DFT results

Formula; Space group; System; expt.; Functional; Result
ThSi2-type BaGe2; -; compare: structure; volume 27.93 Å³/atom (diffraction); DFT (PBE); "DFT-PBE atomic volume 28.72 Å³/atom; formation energy (DFT-PBE) -0.522 eV atom⁻¹"
FeCO3; No. 15; -; FeCO3 (calcite type, R-3c): density 3.96 g/cm³; r²SCAN+U+rVV10; "mass density 3.98 g/cm^3; energy above the lowest-energy combination of other phases -108 meV atom⁻¹"
Rb2MoI2Cl4; No. 139; -; -; r²SCAN+U+rVV10; "mass density 3.77 g/cm^3; energy above the lowest-energy combination of other phases 84 meV atom⁻¹"
GdCo2S; No. 99; -; -; r2SCAN meta-GGA; V/N 16.4 Å³/atom
Zn3Al2Sb2Te3; No. 44; -; -; HSE06 hybrid DFT; calculated min. direct gap 2.16 eV
Y2Rh3Si2; C2/m; -; -; r2SCAN meta-GGA; magnetic moment per atom 0.00 Bohr magnetons per atom
AgScSe2; No. 62; -; -; r²SCAN+rVV10; magnetic moment per atom 0.00 Bohr magnetons per atom
Li3LaI3Br3; No. 1; -; -; r²SCAN+rVV10; calculated min. direct gap 3.40 eV
CsCrCl3; No. 9; transition: Néel; -; r²SCAN+U fit to orders; "Curie–Weiss temperature Θ_CW from exchange parameters fitted to magnetic orderings 100 K; magnon bandwidth W from a fit to the energies of magnetic configurations 46 meV; magnon velocity from energy mapping 5.8 km/s"
Ni5Ta2S10; No. 10; -; -; DFT (PBE); "mass density 4.52 g/cm^3; energy above the lowest-energy combination of other phases 112 meV atom⁻¹; crystal binding energy relative to isolated atoms 4.71 eV atom⁻¹; D(E_F) 0.37 per eV per atom"
EuIr2BeSi; I4mm; -; -; DFT (PBE); magnetic moment per atom 1.40 Bohr magnetons per atom
LaRuSiH; P4/nmm; -; -; r2SCAN meta-GGA; "G 61 GPa; tensile modulus 150 GPa"
MnB4; No. 14; no spin; MnB4 (monoclinic, Peierls-distorted, P21/c): bulk modulus 254 GPa (synchrotron powder X-ray diffraction in diamond anvil cell); r2SCAN meta-GGA; compression modulus 285 GPa
LaSbAs; No. 129; -; -; r²SCAN+rVV10; calculated bandgap 0.00 eV
Li2LaAs2; No. 139; -; -; DFT (PBE); magnetic moment per atom 0.00 Bohr magnetons per atom
AgF2; No. 140; -; AgF2 (alpha-AgF2, Pbca): band gap 2.2 eV (ceramic, spectroscopic ellipsometry); DD-r²SCANH with spin-orbit coupling; calculated bandgap 2.11 eV
Gd6MgCoCu; Immm; -; -; r2SCAN meta-GGA; magnetic moment per atom 5.16 Bohr magnetons per atom
PdPtSe2; No. 47; -; -; r2SCAN meta-GGA; "G 20 GPa; tensile modulus 55 GPa"
ThFe4P12; Im-3; -; -; r²SCAN, quasi-harmonic to first order; "average linear CTE at room temperature (r2SCAN) 7.0 ppm/K; r²SCAN mean coefficient of linear thermal expansion (CLTE) between 300 and 1000 K 8.0 ppm/K; r2SCAN Grüneisen parameter γ at room temperature 1.43; r2SCAN thermal pressure coefficient at room temperature 3.50 MPa/K"
Sr2NI; No. 166; -; -; r2SCAN meta-GGA; magnetic moment per atom 0.00 Bohr magnetons per atom
TlAl2TeBr5; No. 2; -; -; HSEsol; E_form -1.07 eV atom⁻¹
Cr2O3(AsO4); P-1; -; -; r²SCAN+U; mass density 3.78 g/cm^3
KVN2; No. 122; -; -; r2SCAN meta-GGA; "mass density 3.08 g/cm^3; energy above the lowest-energy combination of other phases -204 meV atom⁻¹; crystal binding energy relative to isolated atoms 4.72 eV atom⁻¹"
Mn2FeSbO6; R3; -; Mn2FeSbO6 (ilmenite type, R-3): density 5.63 g/cm³; r²SCAN+U; mass density 5.61 g/cm^3
KCoF4; No. 11; -; -; r²SCAN+U; V/N 15.7 Å³/atom
(C3N3Cl3)(Cl2)2; No. 8; -; -; r²SCAN+D4; V/N 20.2 Å³/atom
K4CrAgAs3; No. 11; -; -; r2SCAN meta-GGA; E_form -0.47 eV atom⁻¹
Mg15Ni2; No. 139; -; -; r2SCAN meta-GGA; "energy above the lowest-energy combination of other phases 25 meV atom⁻¹; D(E_F) 0.34 per eV per atom"
Cs2TeI5Br; No. 107; -; -; the RPA on the volume (on PBEsol's orbitals); V_RPA 43.01 Å³/atom
BiScTe3; No. 160; -; -; rev-vdW-DF2; "mass density 6.62 g/cm^3; energy above the lowest-energy combination of other phases 19 meV atom⁻¹"
SrMgF4; No. 36; -; -; an optimally tuned hybrid (PBE-based, with a spin-orbit correction); calculated optimally tuned hybrid-functional separation between the lowest direct gap and the fundamental gap 0.02 eV
NiRe2O8; C2/m; -; -; r²SCAN+rVV10; "mass density 5.95 g/cm^3; energy above the lowest-energy combination of other phases -89 meV atom⁻¹"